{"compound": "Si2N2O", "space_group": "Cmc21", "method": "GW (G₀W₀@r2SCAN)", "calculated largest spacing between adjacent energy levels near the Fermi level [eV]": 7.264, "calculated HOMO-LUMO energy gap ΔEHL [eV]": 7.264}
{"compound": "In6AlSb7", "space_group": "#146", "system": "neutral Al-on-In antisite defect (AlIn) (site 2 of 2), simulation box of 42 atoms", "method": "HSE06 hybrid DFT", "calculated largest spacing between adjacent energy levels near the Fermi level [eV]": 0.641, "calculated HOMO-LUMO energy gap ΔEHL [eV]": 0.641}
{"compound": "wolframite nickel tungstate", "method": "r2SCANh", "remark": "not the ground state", "calculated largest spacing between adjacent energy levels near the Fermi level [eV]": 3.079, "calculated HOMO-LUMO energy gap ΔEHL [eV]": 3.079, "maximum atom-resolved spin moment [μB]": 1.733, "experiment": "band gap 3.0 eV (monoclinic wolframite, powder, 300 K, optical absorption), ordered moment 2.25 μB (single crystal, for Ni, single-crystal neutron diffraction)"}
{"compound": "ordered AlP0.5As0.5", "space_group": "#156", "system": "neutral As monovacancy (VAs) (site 4 of 4), simulation box of 64 atoms", "method": "TPSSh", "remark": "doubtful", "calculated largest spacing between adjacent energy levels near the Fermi level [eV]": 0.657, "total magnetic moment per cell [μB]": 0.500, "maximum atom-resolved spin moment [μB]": 0.047}
{"compound": "NiB2SiO6", "space_group": "R-3", "system": "Fe substituting for Ni, 1 in 7", "method": "r2SCAN meta-GGA", "remark": "doubtful: the run may have ended in a false, metastable or unconverged electronic or spin state", "calculated largest spacing between adjacent energy levels near the Fermi level [eV]": 2.437, "calculated HOMO-LUMO energy gap ΔEHL [eV]": 0.000}
{"compound": "MgCd3S4", "space_group": "P3m1", "system": "Cu substituting for Mg, 1 in 4", "method": "RS-DDH", "calculated largest spacing between adjacent energy levels near the Fermi level [eV]": 1.298, "total magnetic moment per cell [μB]": 1, "maximum atom-resolved spin moment [μB]": 0.529}
{"compound": "Bi4Ge3O12 (bismuth germanate)", "space_group": "#220", "system": "substitutional Si impurity at the Ge site (SiGe), sublattice concentration 1/6", "method": "HISS", "calculated largest spacing between adjacent energy levels near the Fermi level [eV]": 5.770, "calculated HOMO-LUMO energy gap ΔEHL [eV]": 5.770, "experiment": "undoped Bi4Ge3O12 (eulytite, I-43d): band gap 4.1 eV (298 K, approximate value)"}
{"compound": "MgZn5SSe5", "space_group": "#8", "system": "neutral Se monovacancy (VSe) (site 3 of 5), simulation box of 36 atoms", "method": "r2SCAN0", "remark": "doubtful: the k-mesh, or the interpolation on it, may be too coarse", "calculated largest spacing between adjacent energy levels near the Fermi level [eV]": 3.289, "calculated HOMO-LUMO energy gap ΔEHL [eV]": 3.289}
{"compound": "ZnO2", "space_group": "Pa-3", "system": "Ti substituting for Zn, 1 in 8", "method": "r2SCAN meta-GGA", "calculated largest spacing between adjacent energy levels near the Fermi level [eV]": 1.522, "calculated HOMO-LUMO energy gap ΔEHL [eV]": 1.522, "experiment": "ZnO2 (Pa-3): band gap 4.5 eV (nanostructure, optical measurement)"}
{"compound": "SrLaAgS2Te", "space_group": "Cmcm", "system": "neutral S interstitial, 36-atom cell", "method": "HSE06 hybrid DFT", "calculated largest spacing between adjacent energy levels near the Fermi level [eV]": 1.887, "calculated HOMO-LUMO energy gap ΔEHL [eV]": 1.887}
{"compound": "H2NiC2N4", "space_group": "Pnnm", "system": "Sb substituting for Ni, 1 in 4", "method": "HSE06 hybrid DFT", "remark": "doubtful", "calculated largest spacing between adjacent energy levels near the Fermi level [eV]": 0.642}
{"compound": "low-pressure Mg3BN3", "system": "Cu atom occupying a B lattice site, 1-in-6 replacement", "method": "r2SCAN meta-GGA", "calculated largest spacing between adjacent energy levels near the Fermi level [eV]": 1.771, "calculated HOMO-LUMO energy gap ΔEHL [eV]": 0.115}
{"compound": "Cd7HgS6Se2", "space_group": "P3m1", "method": "GAM", "calculated largest spacing between adjacent energy levels near the Fermi level [eV]": 0.548, "calculated HOMO-LUMO energy gap ΔEHL [eV]": 0.548}
{"compound": "TiVO4", "space_group": "Pmc21", "system": "Fe substituting for V, 1 in 4", "method": "r2SCAN meta-GGA", "remark": "doubtful", "calculated largest spacing between adjacent energy levels near the Fermi level [eV]": 0.977}
{"compound": "ordered Sr1.25Ca0.75Si", "space_group": "#6", "system": "neutral Si monovacancy (VSi) (site 1 of 4), simulation box of 24 atoms", "method": "rev-vdW-DF2", "calculated largest spacing between adjacent energy levels near the Fermi level [eV]": 0.345, "calculated HOMO-LUMO energy gap ΔEHL [eV]": 0.029}
{"compound": "MgCd2HgS4", "space_group": "#121", "method": "PBEsol0", "calculated largest spacing between adjacent energy levels near the Fermi level [eV]": 2.792, "calculated HOMO-LUMO energy gap ΔEHL [eV]": 2.792}